Calculated properties

According to r2SCAN+D3, Ba3Dy2P4S16 (space group Pbcn) (remark: 4f levels left out) has a calculated band gap of 2.7 eV.
At the r2SCAN0 level, pyrochlore Y2Ti2O7 (space group Fd-3m) (at the r2SCAN geometry) shows a calculated band gap of 5.6 eV.
According to HSE06+D3, fluorite CdF2 (space group Fm-3m) has a calculated band gap of 5.2 eV. Experiment gives it a band gap of 8.0 eV (approximate).
At the MS2 level, yellow-phase CsSnI3 (space group Pnma) shows a calculated band gap of 2.3 eV.
At the rev-vdW-DF2 level, NaH (space group Fm-3m) shows a calculated band gap of 3.9 eV.
At the r2SCANh level, K3B6O10Cl (space group R3m) shows a calculated band gap of 6.9 eV.
According to HSE06+D3, Ag5IO6 (space group R-3c) has a calculated band gap of 1.1 eV. When Ag5IO6 (R-3c) is measured, the band gap is 1.4 eV (optical).
According to GGA-PBE, BaCuSeF (space group P4/nmm) has a calculated band gap of 1.4 eV. In experiments on BaCuSeF (P4/nmm), the optical gap is 3.0 eV (at about 300 K).
According to HSE, trirutile ZnTa2O6 has a calculated band gap of 4.5 eV. In experiments on ZnTa2O6 (Pbcn), the band gap is 4.36 eV.
At the PBE0 level, rock-salt PbSe (space group Fm-3m) (on the r2SCAN+rVV10 structure) shows a calculated band gap of 1.3 eV. In the lab, PbSe (Fm-3m) shows a band gap of 0.27 eV (cubic, 300 K).
According to HLE17, the barium tin sulfide BaSnS2 (space group P21/c) (at the r2SCAN+rVV10 geometry) has a calculated band gap of 2.5 eV. In the lab, it shows a band gap of 2.4 eV (monoclinic).
At the HSE level, the strontium oxide SrO2 (space group I4/mmm) shows a calculated band gap of 4.6 eV.
At the HSEsol level, Ag2Nb(S2)(P2S6) (space group Pnma) shows a calculated band gap of 2.5 eV.
According to G0W0@r2SCAN, Cs2CdGe3S8 (space group P212121) (at the r2SCAN+rVV10 geometry) has a calculated band gap of 4.1 eV. Experimentally, Cs2CdGe3S8 (P212121) has a band gap of 3.38 eV (orthorhombic).
At the G0W0@PBE level, Tl2TeBr6 (space group P4/mnc) (at the r2SCAN+rVV10 geometry) shows a calculated band gap of 3.1 eV. Measurements on it find an optical gap of 2.06 eV (optical).
At the HSE06+D3 level, corundum-type Ti2O3 (space group R-3c) shows a calculated band gap of 1.6 eV. Measurements on it find a band gap of 0.1 eV.